[ωB97M-V//ωB97X-D3(BJ)] reaction AlF(NH2)⁺(g) → Al(NH2)⁺(g) + F(g) (remark: not checked against measurements): dissociation energy D_0 = 5.75 eV
[transition-state theory on HSE06-D3(BJ)//r2SCAN+rVV10] β-Si3N4(0001) with 6.0 Si-H and 6.0 NH per nm², RuO4 adsorbed, 1.50 nm² cell, gas at 10 Pa (remark: not checked against measurements; an electron probably moves on adsorption): log10 of the equilibrium site occupancy (fraction of sites) by the intact molecule at 250 °C, neglecting reactions = -6.8
[r2SCAN+rVV10] benzaldehyde adsorbed on amorphous SiO2 with 2.1 OSiMe3 and 2.1 OH per nm², non-dissociative adsorption, θ = 0.69 nm⁻² (remark: not checked against measurements; one small patch, and a learned potential made the glass; the surface is metastable, as it has a lower form; at best metastable, as a reacted form is lower in r2SCAN+rVV10): adsorption energy (negative if bound) = -0.77 eV
[scalar-relativistic PBE0] single gas-phase pair of neutral S and Hg atoms, lowest state found, referenced to the free atoms (remark: not checked against measurements): energy relative to the separated atoms at R = 0.7 Å = 612.7 eV, energy relative to the separated atoms at R = 0.8 Å = 370.0 eV, energy relative to the separated atoms at R = 0.9 Å = 225.6 eV, energy relative to the separated atoms at R = 1 Å = 140.3 eV, energy relative to the separated atoms at R = 1.1 Å = 89.02 eV, energy relative to the separated atoms at R = 1.2 Å = 57.18 eV
[HSE] 4H-silicon carbide, Mn-on-Si substitution, 4H polytype, charge -2, spin 5/2, on the hexagonal site of Si, about C3v symmetry, nucleus: Si with 4 C at 1.82 to 1.90 Å, 3.08 Å from the atom with the most spin, mean of 9 alike (remark: the isotropic part lacks core polarization): eigenvalue of A(²⁹Si) closest to zero = -5.02 MHz, ²⁹Si principal hyperfine coupling constant (intermediate in magnitude) = -5.32 MHz, silicon-29 hyperfine interaction along the principal axis of strongest coupling = -6.56 MHz
[r2SCAN ΔSCF on r2SCAN+rVV10 geometries] clean monoclinic HfO2(-111) surface, C atom (bonded to 3 H and N; one of 4 alike) of intact adsorbed SiMe2(NMe2)2, at a coverage of 0.76/nm² (remark: not checked against measurements; at best metastable, as a reacted form is lower): C 1s XPS chemical shift vs. C bonded to 3 H and one N in gas-phase BDMADMS = 0.06 eV, initial-state contribution to the C 1s core-level shift relative to C bonded to 3 H and N in gas-phase SiMe2(NMe2)2 = 1.17 eV, C 1s final-state shift referenced to C bonded to 3 H and N in the free Me2Si(NMe2)2 molecule = -1.11 eV
[optB88-vdW//rev-vdW-DF2] Al(CH2CHCH2)(CH3)2* dissociation into Al(CH3)2* and CH2CHCH2* on the Al/Co-terminated CoAl(110) surface (remark: the same calculation in rev-vdW-DF2 missed its lab check; only an estimate, as no saddle converged): apparent activation energy relative to the gas-phase reactant = -2.53 eV
[HSE] Pt on Mo's site in free-standing monolayer 2H-MoTe2 (remark: such values missed their lab check): charge-state transition level (0/1-) referenced to the VBM = 1.08 eV, charge-state transition level (0/1-) under the CBM = 0.49 eV, (0/-1) transition level referenced to vacuum = -4.13 eV
[HSE06 on r2SCAN geometries] amorphous indium zinc oxide with an atomic In:Zn ratio of 1:5, Zn atom (with a share of the trapped electrons; neighbours O at 1.97, 1.99 and 2.00 Å; nearest metal Zn at 2.61 Å; 2.11 Å from the defect) at an O vacancy (charge 0; the missing O was bonded to 4 Zn; nearest metals Zn at 1.4 Å, Zn at 1.7 Å, Zn at 2.1 Å, Zn at 2.5 Å and Zn at 3.6 Å) (remark: such values missed their lab check; a learned potential made the glass): C_Q (e²qQ/h) of ⁶⁷Zn = 9.6 MHz, EFG asymmetry parameter η = 0.56
[HISS] twofold-coordinated N with a dangling bond (bonded to two Si) near Si3N4/Al0.25Ga0.75N interfaces on polar Al0.25Ga0.75N faces, 3.3 Å into the amorphous Si3N4 from interface 2, the N face, (000-1), of Al0.25Ga0.75N against Si3N4, total charge 0, reaction: N• + H2 → N-H + H (remark: one path at one site in one model; the released atom ends up bonded, not free; an end point may not be fully relaxed; more than one step, with one saddle converged; the path dips below its end; not checked against measurements): E_TS − E_FS = 2.40 eV
[r²SCAN] a-InGaZnO (In:Ga:Zn = 3:1:2), 21 O atoms (those within 4 Å of the defect) at an O vacancy holding one H (charge -1; as H on metal; the missing O was bonded to 3 In; nearest metals In at 1.5 Å, In at 2.2 Å, Ga at 2.5 Å, In at 2.7 Å and In at 3.5 Å) (remark: not checked against measurements; a learned potential made the glass; it may ionize in a larger cell; metals trap two of the electrons, and in HSE06 such forms are almost never as stable as charge +1; includes a lasting rearrangement of the glass; without the cell's charged background, about 0.2 eV higher per unit of positive charge): average initial-state O 1s core-level binding energy shift relative to the same atoms in the defect-free structure = 0.02 eV
[HSE06 on r2SCAN geometries] amorphous InGaZnO4 of low density (4.75 g/cm³), O atom (bonded to 1 In, 1 Ga and 1 Zn; 2.88 Å from the defect) at interstitial H (charge -1; as H on metal; nearest metals Zn at 1.6 Å, In at 2.5 Å, Zn at 2.7 Å, Zn at 3.0 Å and In at 3.1 Å) (remark: such values missed their lab check; a learned potential made the glass; usually not the lowest form at this charge; includes a lasting rearrangement of the glass): ¹⁷O NMR quadrupolar coupling parameter C_Q = 4.32 MHz
[HSE06 (relaxed in HSE06)] F_i defect in amorphous In-Ga-Zn oxide, cation ratio In:Ga:Zn = 1:3:2, site where it relaxes to a fluoride ion in the -1 charge state, F coordinated to Ga (1.87 Å) and Zn (2.27 Å), Fermi level at the CBM, relative to ½F2 (remark: a learned potential made the glass; not checked against measurements; one site in one model): energy required to form the defect in charge state -1 = -3.28 eV
[rev-vdW-DF2] AlCl adlayer on the Mo(111) surface, simulation cell of 1.2 nm² in the surface plane (remark: not checked against measurements): average adsorption energy per adsorbate at a coverage of 2.5 nm⁻² (negative if bound) = -3.59 eV, average adsorption energy per adsorbate at a coverage of 3.3 nm⁻² (negative if bound) = -3.61 eV, average adsorption energy per adsorbate at a coverage of 4.2 nm⁻² (negative if bound) = -3.58 eV, average adsorption energy per adsorbate at a coverage of 5.0 nm⁻² (negative if bound) = -3.51 eV, average adsorption energy per adsorbate at a coverage of 5.8 nm⁻² (negative if bound) = -3.46 eV, average adsorption energy per adsorbate at a coverage of 7.5 nm⁻² (negative if bound) = -3.28 eV
[PBE0-D3(BJ)/SMD//B3LYP-D4] Si-Ge bond breaking by H2O, with assistance from NH3, in the water-solvated Si(GeH3)(OH)2-GeH3 cluster model of SiGe, 1 M etchant, 3 more waters treated explicitly, associative channel (remark: this method missed its lab check; ωB97M-V's barriers for Ge and SiGe are far above those from measured etch rates): overall free-energy barrier ΔG‡ (25 °C, largest climb from the reactants or any earlier minimum) = 57.2 kJ/mol, base-10 logarithm of the per-bond Eyring rate in s⁻¹ at 25 °C and an etchant concentration of 1 mol L⁻¹ = 2.8
[optB88-vdW//rev-vdW-DF2] loss of one Cl atom from adsorbed MoO2Cl to the surface, forming MoO2* and Cl*, on Si-terminated MoSi2(112) in the tetragonal phase (remark: this method puts whole depositions too far uphill; the surface itself rearranges): Δ_rE for separately adsorbed species = -0.27 eV
[PBE0-D3(BJ)//ωB97X-D3(BJ)] the gas-phase dissociative ionization e⁻ + Co(CO)3(NO) → Co(CO)3⁺ + NO + 2 e⁻ (remark: not checked against measurements): reaction threshold energy from thermochemistry at 0 K = 9.04 eV
[ωB97M-V//ωB97X-D3(BJ)] post-reactive complex for IrCl3 + Si2H6 → Ir(SiH3)Cl2 + SiH3Cl (silylation, gas phase), total spin 1 (remark: not checked against measurements; strong spin-orbit coupling is left out): H − H(separated reactants) at 298 K = -204.5 kJ/mol
[optB88-vdW//rev-vdW-DF2] the reaction CH4* → CH3* + H* on Rh(111) precovered with 4.0 CHC per nm², 1.01 nm² cell (remark: the same calculation in rev-vdW-DF2 missed its lab check on clean surfaces' barriers; the surface itself rearranges; the layer rearranges into a lower form than its reference): energy barrier for the surface reaction from the adsorbed initial state = 0.88 eV, transition-state energy relative to the separately adsorbed products = 0.64 eV, apparent activation energy relative to the gas-phase reactant = 0.59 eV, E_TS(covered) − E_TS(clean), both relative to the gas phase = 0.06 eV
[transition-state theory on r2SCAN+rVV10] clean (100) surface of TiN, reaction [C5H9O2]* + MoCl5 → Cl* + [C5H9O2]MoCl4* at a full inhibitor layer of pivalic acid (bound by tBuCOOH → C5H9O2* + ½ H2; 3.9 per nm²), less one molecule per cell,, surface cell area 1.78 nm², p = 10 Pa (remark: not checked against measurements; each molecule is taken to wait as the bound ion; from a constrained structure, not a true saddle; the adsorbed precursor is ionized, so this holds only at about one per cell; with estimated vibrations): log10 of the attempt frequency for reaction from the adsorbed state in s⁻¹ at 400 °C = 10.8, log10(k/s⁻¹) from the adsorbed state at 400 °C = -7.5
[r²SCAN] Al/W co-doped tetragonal ZrO2 (P42/nmc) with 6.25% Al and 3.12% W on the cation sites, fully relaxed Zr29Al2WO64 supercell, one special quasi-random structure (remark: not checked against measurements; the tetragonal cell is distorted, and is tetragonal only on average): mean electronic dielectric constant = 4.95
[r2SCAN+rVV10//rev-vdW-DF2] NH2 adlayer on the Ir(211) surface, simulation cell of 1.09 nm² in the surface plane (remark: the surface itself rearranges; at best metastable in rev-vdW-DF2): adsorbate formation energy averaged over the layer, 17.4 nm⁻², with chemical potentials set by NH3(g) and H2(g) = 0.33 eV
[GGA-PBEsol] half-Heusler PdMgSb: a-axis length = 6.267 angstrom [measured: a = 6.284 Å (polycrystal, powder XRD)]
[RPBE//rev-vdW-DF2] TiSi (space group Pnma), (111) surface, outer planes as cut: Ti/Ti/Si/Ti at depths of 0.0/0.3/0.5/0.7 Å, axes: 6.5 × 3.6 × 5.0 Å (remark: not checked against measurements): γ_surf (at mid-range chemical potentials) = 2.43 J/m²
[PW6B95-D3(BJ)//ωB97X-D3(BJ)] initial complex formed between TaCl5 and H2O2 in the gas phase before protolytic cleavage to Ta(OOH)Cl4 and HCl, singlet state (remark: not checked against measurements): H − H(separated reactants) at 298 K = -63.7 kJ/mol
[PBE0-D3(BJ) on r2SCAN+rVV10 geometries] H12Si108 model of a-Si:H with 10% H, one H2O molecule, diffusion bottleneck in a single cell, its center 0.65 Å from the closest atom of the guest-free glass, closest contact d(H···H) = 1.57 Å (remark: not checked against measurements; a learned potential made the glass; for the intact gas, which may also react with the glass; what the saddle joins is unconfirmed): permeation barrier (highest point on the lowest-barrier path through the glass, relative to the free gas) = 1.32 eV, diffusion energy barrier ΔE_diff (top of the easiest pathway through the glass, with the lowest-energy site as zero) = 1.53 eV
[RPBE on r2SCAN geometries] W (tungsten) (space group Im-3m), helium interstitial at a coherent twin boundary (CTB) lying on (112) (remark: not checked against measurements; may not be converged with the cell's size): segregation energy at the lowest-energy site in the fault (negative = bound) = -1.141 eV
[RPBE-D3//r2SCAN+rVV10] aniline adsorbed on bare Ge(100), with buckled dimers (p(2×2)), non-dissociative adsorption, θ = 0.78 nm⁻² (remark: the same calculation in r2SCAN+rVV10 missed its lab check): adsorption energy (negative if bound) = -0.92 eV
[r²SCAN] ZrSiO4 (space group I41/amd), As migration by the interstitial mechanism, path: the lowest for long-range travel along one line, charge -1 (remark: a rival form or path lies close; not checked against measurements): E_m(ΔV/V_0 = -1.5%, hydrostatic strain) = 0.652 eV, E_m(ΔV/V_0 = +1.5%, hydrostatic strain) = 0.558 eV, migration energy at -2% biaxial strain in the (001) plane = 0.726 eV, migration energy at +2% biaxial strain in the (001) plane = 0.422 eV, diffusion barrier for the most favourable orientation under uniaxial [100] loading, strain -1% = 0.675 eV, diffusion barrier for the most favourable orientation under uniaxial [100] loading, strain +1% = 0.602 eV
[transition-state theory on ωB97M-V//r2SCAN+rVV10] a-Ta2O5 with an OH site density of 4.7 sites/nm², reaction O-H* + Ru(EtCp)2 → O-Ru(EtCp)* + EtCpH (Ru(EtCp)2 = bis(ethylcyclopentadienyl)ruthenium) at a full inhibitor layer of acetic acid (bound by AcOH + OH* → C2H3O2* + H2O; 3.9 per nm²), less one molecule per cell,, surface cell area 1.27 nm², p = 10 Pa (remark: not checked against measurements; no saddle was found; one patch of a glass that a learned potential made; other bonds change too; the products lie above the transition state; the slab has a lower form; with estimated vibrations): log10(net TOF / s⁻¹) at 150 °C, without competing reactions = -15.5, log10(net TOF / s⁻¹) at 250 °C, without competing reactions = -9.2, log10(net TOF / s⁻¹) at 350 °C, without competing reactions = -6.8
[GGA-PBEsol] Au (gold), Mg substitutional (remark: this method missed its lab check): one third of the trace of the isotropic elastic dipole tensor, Tr(P)/3 (positive if the defect expands the lattice) = -0.4 eV
[optB88-vdW//rev-vdW-DF2] Al(iPr-amd)I adsorbed on Al-terminated θ-CuAl2(001), iPr-amd: N,N'-diisopropylacetamidinate (remark: the same calculation in rev-vdW-DF2 missed its lab check): formation energy referenced to solid Al and gas-phase CH4, NH3, HI and H2 = 2.76 eV